[PET-OMat-S (machine-learned potential)] rhombohedral ordered Ge1.5Si1.5N4 in R3, No. 146: E_f = -0.54 eV/atom
[GGA-PBE] zinc-blende AlP, (001) biaxial strain, ε = +1%: strain energy per atom = 1.595 meV atom⁻¹, half-trace of the in-plane stress tensor (compression negative) = 1.222 GPa
[r²SCAN] rhombohedral ordered Hf0.75Ti0.25N in R-3m, No. 166, (0001) biaxial strain, ε = +1%: N(E) within ~0.2 eV of EF = 0.314 states/eV per atom, strain energy per atom = 3.211 meV atom⁻¹, half-trace of the in-plane stress tensor (compression negative) = 4.806 GPa
[SevenNet-l3i5 (machine-learned potential)] WMoO6 in Pmm2, -0.75% uniaxial strain along [001]: atomic volume = 14.5 Å³ per atom
[HSE] monoclinic ordered RuGe0.5Si0.5 in P21, No. 4, uniaxial strain ∥ [010]: +1.5% (remark: doubtful: the step to a band edge, which was taken from another method's bands, may not hold here): computed minimum direct energy gap = 0.668 eV [observed: unstrained RuGe0.5Si0.5 (alloy, P213): band gap 0.2 eV (electrical transport)]
[DFT-LDA] CsCl-type AuZn, +4.5% shear, axes [001] and [110]: N(E) within ~0.2 eV of EF = 0.230 states/eV per atom, average Fermi velocity = 15.15 10⁵ m/s, strain energy per atom = 6.301 meV atom⁻¹, τ_shear = 2.827 GPa
[GGA-PBEsol] orthorhombic Au1 In2 Sb2 in Aea2, No. 41: density = 9.005 g/cm3, average nearest-neighbour interatomic distance = 2.850 Å, unit cell dimension a = 6.423 Å, cell parameter along the b axis = 11.79 Å, c-axis length = 6.529 Å, average nearest-neighbor distance at the 4-coordinate In site = 2.953 Å
[r²SCAN+D3(BJ)] orthorhombic Bi1 Nb1 O10 Ta2 in Amm2, No. 38: computed E_gap = 1.51 eV
[r²SCAN] monoclinic ordered In0.75Al0.25Sb0.5As0.5 in C2, No. 5, (100) biaxial strain, ε = +1.6%: maximum distance from In to its first-shell neighbors = 2.848 Å, strain perpendicular to the (100) plane = -1.704 %
[GGA-PBE] hexagonal Co1 O1 in P63/mmc, No. 194: density = 6.732 g/cm3, average nearest-neighbour interatomic distance = 2.110 Å, unit cell dimension a = 2.818 Å, c-axis length = 5.376 Å, average nearest-neighbor distance at the 6-coordinate Co site = 2.110 Å [observed: Co1 O1 (rocksalt, Fm-3m): density 6.5 g/cm³]
[SevenNet-l3i5 (machine-learned potential)] rhombohedral Hf1 Mn1 O3 in R3c, No. 161: bulk modulus B0 = 169 GPa
[PW91] trigonal ordered Sn0.5Si0.5Pb2 in P3m1, No. 156: N(E) within ~0.4 eV of EF = 0.305 states/eV per atom
[MACE-MPA-0 (machine-learned potential)] Si4CSn3 in Pm: θD^el = 287.4 K
[DFT-LDA] rhombohedral Cd1 Pb1 Se1 Te1 in R3m, No. 160, uniaxial strain ∥ [0001]: -0.8%: frequency of the lowest Γ-point optical mode (negative values denote imaginary frequencies) = 62.01 cm-1
[WC] orthorhombic ordered Ge0.25Si0.75O2 in Cmmm, No. 65: harmonic average of the effective mass of holes over crystal directions = 1.323 m_0
[GGA-PBE] HfZr3Se8 in Cmmm: N(E) within ~0.4 eV of EF = 0.411 states/eV per atom
[r²SCAN+D3(BJ)] trigonal Hg2 O5 Sn1 Sr1 in P3m1, No. 156: E_f = -1.14 eV/atom
[MACE-MPA-0 (machine-learned potential)] tetragonal Ag2 Al1 Li1 in P4/mmm, No. 123, +1.5% biaxial (001) strain at constant perpendicular cell length: frequency of the lowest Γ-point optical mode (negative values denote imaginary frequencies) = 74.29 cm-1
[GFN1-xTB (tight binding)] orthorhombic As1 B4 N1 P2 in Amm2, No. 38 (remark: without LO-TO splitting): highest optical phonon frequency at Γ = 892 cm-1
[GGA-PBE] YScV2O6 in P-3m1: magnetic moment per atom = 0.32 Bohr magnetons per atom
[GGA-PBEsol] cubic ordered Si0.25Ge0.75C in P-43m, No. 215, uniaxial strain ∥ [001]: +2%: harmonic average of the effective mass of holes over crystal directions = 0.471 m_0, strain energy per atom = 3.920 meV atom⁻¹, tension-positive uniaxial stress = 5.724 GPa
[PBE+D3(BJ)] trigonal Se1 Te1 Ti1 in P-3m1, No. 164, (0001) biaxial strain, ε = -2%: unit cell dimension a = 3.493 Å, c-axis length = 13.12 Å, density = 6.095 g/cm3, average nearest-neighbour interatomic distance = 2.611 Å, shortest Te–X distance (X in the first shell) = 2.793 Å, maximum distance from Te to its first-shell neighbors = 2.793 Å [observed: unstrained Se1 Te1 Ti1 (CdI2 type, P-3m1): density 5.79 g/cm³ (X-ray diffraction)]
[HSE] Ge1 O1, two-dimensional (2D) nanosheet: electron affinity χ = 2.71 eV
[r²SCAN] monoclinic C5 Hf2 Mo2 Nb2 in Cm, No. 8, (001) biaxial strain, ε = +0.8%: unit cell dimension a = 5.587 Å, cell parameter along the b axis = 9.459 Å, c-axis length = 5.519 Å, density = 9.669 g/cm3, average nearest-neighbour interatomic distance = 2.124 Å, shortest Nb–X distance (X in the first shell) = 2.103 Å
[SevenNet-0 (machine-learned potential)] tetragonal Mg2 O3 Zn1 in I4/mmm, No. 139, uniaxial strain ∥ [100]: -1.6%: frequency of the lowest Γ-point optical mode (negative values denote imaginary frequencies) = 152.2 cm-1
[MEAM (force field)] L10 CoPd: atomic volume = 12.9 Å³ per atom
[rVV10] otavite (CdCO3): harmonic average of the effective mass of holes over crystal directions = 1.703 m_0
[rev-vdW-DF2] Sn4S2SeTe in Pm, -1.5% biaxial strain in the (001) plane, other dimensions held: strain energy per atom = 3.600 meV atom⁻¹, half-trace of the in-plane stress tensor (compression negative) = -1.387 GPa
[MACE-MPA-0 (machine-learned potential)] orthorhombic Al8 Ca1 Co2 Zn1 in Cmmm, No. 65 (remark: without LO-TO splitting): highest optical phonon frequency at Γ = 447 cm-1
[GGA-PBE] trigonal Mg3 N6 Si2 Sn1 in P31m, No. 157: unit cell dimension a = 5.562 Å, c-axis length = 5.370 Å, density = 3.830 g/cm3, average nearest-neighbour interatomic distance = 1.854 Å, shortest Sn–X distance (X in the first shell) = 2.006 Å, maximum distance from Sn to its first-shell neighbors = 2.245 Å
[PET-OMat-S (machine-learned potential)] rhombohedral Al5 Ir1 in R-3c, No. 167, (0001) biaxial strain, ε = -0.8%: atomic volume = 15.1 Å³ per atom
[PET-OMAD-S (machine-learned potential)] TaMo2B6 in P6/mmm, +3% shear strain between [11-20] and [1-100]: strain energy per atom = 5.380 meV atom⁻¹, τ_shear = 6.582 GPa